Calculated properties

At the SOGGA level, AlGaGe$_2$Mn$_2$ (space group Imma) shows a density of electronic states g(E) within roughly 0.4 eV on either side of the Fermi level of 0.540 states/eV per atom, a spin polarisation in the vicinity of the Fermi level of -41.14 %, a maximum local spin moment of 1.708 μB and a ΔE$_{mix}$ vs. P4/nmm MnGaGe and P4/nmm MnAlGe of 0.763 meV atom⁻¹.

According to DFT-r2SCAN, a neutral Na vacancy in NaGeCl3 (space group R3c) (30-atom cell, from the pure elements) has a defect formation enthalpy ΔH$_f$ of 4.14 eV.

At the GAM level, a (10-10) slab of AgAl$_2$Co (space group P-3m1) (9.8 Å thick film) shows a work function of 4.17 eV.

Experimentally, Cu2Se4SiZn (Pmn21) has a band gap of 2.35 eV (roughly, a direct gap, at room temperature, by electrolyte electroreflectance, on a single crystal). At the DFT-r2SCAN level, As replacing Cu (As$_{Cu}$) in wurtzite-stannite Cu$_2$Se$_4$SiZn (on 1 of 8 sublattice sites) shows a theoretical largest energy gap near the Fermi level of 0.908 eV and a theoretical gap between the highest occupied and lowest unoccupied levels of 0.908 eV.

According to r²SCAN+rVV10, a (001) slab of Mn$_2$Pd$_3$ (space group I4/mmm) (15.5 Å thick film) (remark: not the ground state) has a density of electronic states g(E) within roughly 0.2 eV on either side of the Fermi level of 0.378 states/eV per atom, a spin polarisation in the vicinity of the Fermi level of -29.55 % and a maximum local spin moment of 4.219 μB.

According to r²SCAN+SOC, the (110) surface of TiNb2Mo3 (space group P4/mmm) (9.0 Å film) has a work function of 4.52 eV.

According to BEEF-vdW, a (001) slab of Fe$_4$Sn$_6$Y (space group I-42m) (4.7 Å thick film) has a work function of 4.32 eV.

According to DFT-r2SCAN, I replacing Te (I$_{Te}$) in a sheet of GeTe$_3$Ti (on 1 of 24 sublattice sites) (remark: doubtful: the cells may be in different spin or electronic states, so their differences needn't come from the stated change) has a density of electronic states g(E) within roughly 0.4 eV on either side of the Fermi level of 0.689 states/eV per atom.

According to PET-OMat-S (machine-learned potential), FeRhTi$_4$ (space group P4/mmm) has a formation energy from the elements of -0.43 eV per atom.

At the DFT-HSE06 level, Br$_2$Pb$_2$S (space group R-3m) shows a theoretical energy band gap of 2.11 eV.

According to DFT-PBEsol, a (010) slab of AgHgRbSe$_2$ (space group C2/m) (6.6 Å thick film) has an electron affinity of 3.25 eV.

At the DFT-r2SCAN level, a (11-20) slab of B$_3$InN$_4$ (space group P3m1) (5.5 Å thick film) (remark: doubtful: the cells may differ in a second way, such as a distortion that only some of them made, so their differences needn't come from the stated change) shows an ionization energy of 5.13 eV.